Cu2 Ti1 (Cmcm), NSP calculation
functional: r2SCAN
cell volume per atom: 13.1 Å3/atom

C15 ScFe2
functional: r2SCAN
cell volume per atom: 14.5 Å3/atom
experiment: volume = 14.53 Å³/atom (diffraction)

O7 Sn2 Sr3 (Cmcm)
functional: r2SCAN+rVV10
cell volume per atom: 14.1 Å3/atom
experiment: volume = 14.12 Å³/atom (diffraction)

LaGd2Ni9 (R-3m)
functional: r2SCAN
cell volume per atom: 14.5 Å3/atom

Bi3 O7 Sb1 (P-1)
functional: HSE06+D3
cell volume per atom: 14.4 Å3/atom
experiment: volume = 14.88 Å³/atom (diffraction)

Au2 Bi3 (P6_3/mmc)
functional: r2SCANh
cell volume per atom: 27.3 Å3/atom

In1 N2 Sc1 (Pmma)
functional: r2SCAN
cell volume per atom: 14.1 Å3/atom

Ca2 Co5 Fe3 O24 Sr6 (P2)
functional: r2SCAN
cell volume per atom: 10.9 Å3/atom